Simulation summary

formula, space group, system, functional, remark, calculated smallest direct gap [eV], experimental value
O6PbSnTi2, P4mm, -, HSEsol, -, 2.985, -
O4PbSi, Cmmm, -, DFT-LDA, doubtful, 0.265, -
CdMg2O4Zn, C2/m, -, HSE06+D3(BJ)-ATM, -, 3.039, -
MoS3TeW, P3m1, -, DFT-LDA, -, 1.315, -
GeN4Si2, Cc, -0.5% axial strain in the [010] direction, HSE06@PBE, -, 4.897, -
Ge2O8SnZr, Pmm2, -, DFT (PBEsol), -, 0.919, -
MgZnO2, P3m1, "-3.6% biaxial strain in the (0001) plane, other dimensions held", HSE06@PBE, -, 3.240, "MgZnO2 (alloy, P63mc): band gap 4.5 eV (film)"
Ge2O8PbSi, C2, -0.5% axial strain in the [100] direction, DFT (PBE), -, 1.709, -
zinc-blende AlAs, F-43m, -1.6% biaxial strain in the (110) plane, PBE0@PBE, -, 3.536, unstrained AlAs (F-43m): smallest direct gap 3.0 eV (approximate)
LaO6RbSrW, F-43m, -, HSE06@PBE, -, 4.298, -
wurtzite AlP, P63mc, -, rSCAN, -, 2.904, "AlP (zincblende, F-43m): smallest direct gap 3.63 eV (4 K, optical)"
Lu2O7Si2, C2/m, +3% biaxial strain parallel to (001), HSE06@PBE, -, 6.279, "unstrained Lu2O7Si2 (C2/m): optical gap 7.15 eV (10 K, exciton peak in synchrotron VUV luminescence excitation)"
zinc-blende GeSi, -, "ε_biax = -2.25% in the (001) plane, all other strains zero", r2SCAN meta-GGA, -, 2.574, -
C2HfSi, P3m1, +3% biaxial strain parallel to (0001), HSE06@PBE, -, 1.732, -
low-cristobalite GaO4P, -, -1.6% axial strain in the [010] direction, B3LYP, -, 6.774, unstrained GaO4P (P3121): band gap 7.1 eV
BiSbSe3, -, sheet, DFT (PBEsol), -, 1.026, -